Simulation summary

1. La<sub>4</sub>Se<sub>3</sub>Sn (No. 139), +1.6% uniaxial strain along [100]: DFT (PBEsol) volume per atom 29 Å3/atom
2. Cl<sub>6</sub>Fr<sub>2</sub>InTl<sub>3</sub> (No. 38): DFT (PBEsol) direction-averaged optical dielectric constant 3.726, static refractive index n(0) averaged over directions 1.930
3. BiCa<sub>2</sub>HgN (No. 123): r2SCAN meta-GGA volume per atom 22 Å3/atom
4. CaN<sub>2</sub>Sn (No. 122): mBEEF calculated E<sub>g</sub>^dir 1.782 eV [expt.: CaN2Sn (R-3m): band gap = 2.3 eV (UV-vis diffuse reflectance)]
5. MgGeN2 (R-3m): DFT (PBEsol) static ε<sub>r</sub> 22
6. BaNa<sub>2</sub>P<sub>2</sub> (No. 139): PET-MAD-S 1.6 (machine-learned potential) lowest ω<sub>opt</sub>(Γ) (< 0 if imaginary) 102.2 1/cm
7. P<sub>2</sub>Rb<sub>4</sub>Zn (No. 166): DFT (PBEsol) electron effective mass 0.26 m_e
8. C<sub>2</sub>Cs<sub>2</sub>MgO<sub>6</sub> (No. 166): DFT (PBEsol) (remark: doubtful: it relaxed to a cell whose proportions differ from the given one's by over 8%) electron effective mass 0.80 m_e
9. Al<sub>4</sub>As<sub>3</sub>N (No. 38), +1% biaxial strain in the (010) plane: r2SCAN meta-GGA energy difference ΔE with respect to the unstrained lattice 1.977 meV per atom, mean in-plane normal stress in the tension-positive convention 1.641 GPa
10. bcc V: BLYP DOS within ~0.2 eV of E<sub>F</sub> 1.928 states/eV per atom, average electron speed at the Fermi level 3.724 10⁵ m/s, Drude plasma energy ħω_p averaged over directions 7.955 eV, bulk resistivity × MFP, directional mean 3.515 10⁻¹⁶ Ω m² [expt.: plasma energy = 5.2 eV]
11. ordered InP<sub>0.8</sub>As<sub>0.2</sub> (No. 44): DFT (PBEsol) ΔH<sub>f</sub> -0.2 eV/atom
12. Eu<sub>2</sub>O<sub>2</sub>Se (No. 164): DFT (PBEsol) volume per atom 18 Å3/atom
13. HfS<sub>3</sub>Zn (No. 167): r2SCAN meta-GGA calculated density 5.410 g/cc, mean NN distance 2.320 Å, unit-cell parameter a 6.405 Å, cell length c 17.63 Å, avg. distance from S to its 4 NNs 2.734 Å
14. GeSn2 (P3m1), +1.5% uniaxial strain along [0001]: SevenNet-0 (machine-learned potential) lowest ω<sub>opt</sub>(Γ) (< 0 if imaginary) 19.87 1/cm
15. AsCo<sub>4</sub>Ni<sub>4</sub>P<sub>3</sub> (No. 107): WC (remark: doubtful: it includes the strain energy of another functional's geometry) ΔH<sub>f</sub> -0.5 eV/atom
16. In4AlPAs4 (Imm2), at 3 GPa: DD-PBE0 calculated bandgap 0.9 eV
17. MgAs2 (Pna21): DFT (PBEsol) calculated bandgap 1.0 eV
18. B1 CdS, +0.5% biaxial strain in the (110) plane: HSE06 hybrid DFT calculated E<sub>g</sub>^dir 2.702 eV, energy difference ΔE with respect to the unstrained lattice 0.436 meV per atom, mean in-plane normal stress in the tension-positive convention 0.686 GPa [expt.: unstrained CdS (P63mc): band gap = 2.58 eV (at 1.3 K)]
19. ordered Cs<sub>2</sub>Se<sub>0.5</sub>S<sub>2.5</sub> (No. 8): r2SCAN meta-GGA calculated density 3.604 g/cc, mean NN distance 2.691 Å, unit-cell parameter a 11.18 Å, length of lattice vector b 7.742 Å, cell length c 8.209 Å, angle between the a and c axes of the conventional cell 90.59 °
20. AgSnTiZn (No. 99): HISS calculated bandgap 0.0 eV
21. CsLiMnTe<sub>2</sub> (No. 119), +0.8% biaxial strain in the (001) plane: PBEsol+U (remark: not the ground state) magnetization M 1.0 Bohr magnetons per atom
22. AgO<sub>2</sub>Sr (No. 12), +1.2% uniaxial strain along [001]: DFT (PBEsol) (remark: doubtful) direction-averaged optical dielectric constant 10.64, static refractive index n(0) averaged over directions 3.261
23. GeMg<sub>2</sub>N<sub>4</sub>Sn (No. 31), -1.5% uniaxial strain along [100]: SCAN+rVV10 volume per atom 13 Å3/atom
24. AgAlHg<sub>2</sub>Te<sub>4</sub> (No. 121): MVS hole conductivity effective mass (directional harmonic mean) 0.437 m_e
25. Hf2ZrNb6Mo3 (Cmmm): HSE06 hybrid DFT calculated bandgap 0.0 eV
26. MoN<sub>4</sub>Ta<sub>3</sub> (No. 187): PET-OMAD-S (machine-learned potential) C<sub>44</sub> 183.0 GPa, isotropic Poisson ratio (VRH) 0.254, longitudinal sound speed in the polycrystalline material 6.485 km/s, shear sound speed (polycrystalline) 3.722 km/s, θ<sub>D</sub> from the mean sound velocity 563.0 K
27. AgAs<sub>2</sub>CuGa<sub>4</sub>S<sub>4</sub> (No. 21): r²SCAN+D4+SOC ΔH<sub>f</sub> -0.6 eV/atom
28. HfSiTa (No. 129): HSE06 hybrid DFT bulk modulus 175 GPa
29. BaGe<sub>2</sub>Si<sub>2</sub> (No. 164): HISS+SOC calculated bandgap 0.0 eV
30. AuZn<sub>3</sub>Zr<sub>4</sub> (No. 123): PET-OMat-S (machine-learned potential) volume per atom 19 Å3/atom
31. Ca<sub>4</sub>MgTe<sub>5</sub> (No. 166): HSE06 hybrid DFT electron effective mass 0.37 m_e
32. Rh8PdPt (P4/m): MACE-MPA-0 (machine-learned potential) lowest ω<sub>opt</sub>(Γ) (< 0 if imaginary) 117.9 1/cm